Calculated properties

Q: What does MACE-MPA-0 (machine-learned potential) give for FeSc₅Sb₃ in P6₃/mcm (remark: without LO-TO splitting)?
A: The highest phonon wavenumber at q = 0 (without LO–TO splitting) is 210 1/cm.

Q: What does PET-OMAD-S (machine-learned potential) give for AlIn₂PSb₂ in Imm2?
A: The bulk modulus is 51 GPa.

Task: estimate the GGA-PBEsol result for GaAlAs2 in P3m1 (+2% biaxial strain in the (0001) plane).
Answer: lowest optical phonon frequency at Γ (imaginary shown as negative) 60.57 1/cm

Q: What does GGA-PBE give for TiCaO₃ in Imma?
A: The average volume per atom is 11.5 A^3/atom.
As measured, TiCaO3 (Pnma) has a volume of 11.18 Å³/atom (diffraction).

Task: estimate the MACE-MPA-0 (machine-learned potential) result for SnPb₃Se₄ in P4/mmm.
Answer: average volume per atom 29.6 A^3/atom

Q: What does r²SCAN give for SnK₂Cl₆ in Fm-3m?
A: The calculated E_gap is 2.81 eV.

Task: estimate the PET-OMAD-S (machine-learned potential) result for NaCl-type InP.
Answer: bulk modulus 80 GPa
Measurements on InP (Fm-3m) find a bulk modulus of 130 GPa (NaCl, high-pressure phase, extrapolated to zero pressure, ADXD).

Q: What does optB88-vdW give for an ultrathin sheet of Sb₂S₃ (in-plane strain: -0.75%, biaxial)?
A: The ionisation energy is 5.61 eV.